First-principles data

PBE gives Ga2In3Te3Se2 in C2/m an a-axis lattice constant of 13.41 Å, a length of lattice vector b of 6.000 Å, a lattice parameter c of 9.502 Å and a β (conventional cell) of 134.6 deg.

r²SCAN predicts that Mg3Zn2CdTe6 in P31m has a ρ_calc of 4.645 g cm⁻³, a nearest-neighbor distance averaged over all atoms of 2.714 Å, an a-axis lattice constant of 7.778 Å, a lattice parameter c of 7.381 Å, an average distance d_avg from Zn to the 4 nearest atoms of 2.673 Å and an average distance d_avg from Cd to the 4 nearest atoms of 2.862 Å.

HSE06@PBE predicts that a neutral O vacancy (V(O)) (site 5 of 6) in SnSiGeO6 in P1 (simulation box of 27 atoms) has a calculated largest energy gap near the Fermi level of 4.307 eV and a calculated gap between the highest occupied and lowest unoccupied levels of 4.307 eV.

PET-OMAD-S (machine-learned potential) gives MoIrO5 in Amm2 a bulk modulus of 199 GPa.

RPBE gives the PtHfS2Se2 (110) surface in Imm2 (t_film = 5.3 Å) (remark: doubtful: it includes the strain energy of another functional's geometry) a surface energy γ of 0.37 J m⁻².

LDA gives a neutral Li vacancy (site 2 of 2) in 9R Li in R-3m (48-atom cell) a density of states N(E) averaged over approximately EF ± 0.4 eV of 0.473 states/eV per atom.

LDA predicts that the Ga3Co (100) surface in P4_2/mnm (t_film = 6.3 Å) has an electron work function of 4.32 eV.

PBEsol predicts that a neutral N vacancy (site 1 of 8) in InGaAl6N8 in Pm (32-atom cell) (remark: doubtful) has a net spin magnetization integrated over the cell of 0.155 μ_B and a maximum site-projected spin moment of 0.010 μ_B.

r²SCAN gives As at the S position (As(S)) (site 2 of 4) in Zn3MgS4 in P3m1 (6.25% As doping) (remark: doubtful: the moment doesn't fit the electron count, so bands are partly filled on this k-mesh) a calculated largest energy gap near the Fermi level of 2.026 eV and a calculated gap between the highest occupied and lowest unoccupied levels of 0.000 eV. When Zn0.75Mg0.25S (alloy, P63mc) is measured, the band gap is 3.95 eV (film, 300 K, optical transmission).

PBE gives a 2D slab of Si5GeAs3P3 (remark: doubtful) a VBM depth below vacuum of 5.49 eV.

PBEsol gives the CrB-type YbSi (001) surface (t_film = 11.5 Å) (remark: doubtful) a density of states N(E) averaged over approximately EF ± 0.2 eV of 0.244 states/eV per atom.

PBEsol gives a 2D slab of GaIn2S3 a conduction band minimum below the vacuum level of 4.22 eV.

PBE predicts that the (110) surface of Nb3Al8 in C2/m (3.5 Å film) has a surface energy γ of 1.86 J m⁻².

PBE gives CrCo2Si in Fm-3m an a-axis lattice constant of 5.634 Å, a ρ_calc of 7.351 g cm⁻³, a nearest-neighbor distance averaged over all atoms of 2.440 Å and a minimum nearest-neighbour distance of 2.440 Å.

PBE gives Ta2ScLuO8 in Cm an average electron effective mass of 1.02 m0.

PBE+D3(BJ) gives a 2D slab of Ge2AsP in Cm (2-layer stack) a cleaving energy of 0.51 J m⁻².

PBE gives the (11-20) surface of ZnFeTe2 in P-3m1 (4.2 Å film) (remark: doubtful) a density of states N(E) averaged over approximately EF ± 0.2 eV of 1.193 states/eV per atom.

revTPSS gives As at the Te position (As(Te)) (6-fold site) in a sheet of scandium(III) telluride (8.33% As doping) (remark: doubtful: the moment doesn't fit the electron count, so bands are partly filled on this k-mesh) a net spin magnetization integrated over the cell of 0.556 μ_B and a maximum site-projected spin moment of 0.055 μ_B.

r²SCAN gives the LiAgCl2 (10-10) surface in R-3m (t_film = 8.6 Å) a VBM depth below vacuum of 6.18 eV.

PBE gives neutral interstitial O (O(i)) in GaB6As in C2 (simulation box of 32 atoms) (remark: doubtful: the average over energy may be far from the value at the Fermi level itself, and can even change the other way) a density of states N(E) averaged over approximately EF ± 0.4 eV of 0.085 states/eV per atom.

LDA gives the AlIn3As4 (010) surface in Cm (t_film = 8.4 Å) a surface energy γ of 0.68 J m⁻².

PBE gives the L21 InCu2Lu (110) surface (t_film = 4.6 Å) a density of states N(E) averaged over approximately EF ± 0.2 eV of 0.594 states/eV per atom.

PBEsol predicts that BaMg4Si3 in P4/mmm has an a-axis lattice constant of 4.577 Å and a lattice parameter c of 8.539 Å. Measurements on it find a = 4.612, c = 8.615 Å (293 K, diffraction).

LDA predicts that the ZnMgO2 (010) surface in Pmc2_1 (t_film = 5.6 Å) has a VBM depth below vacuum of 5.82 eV.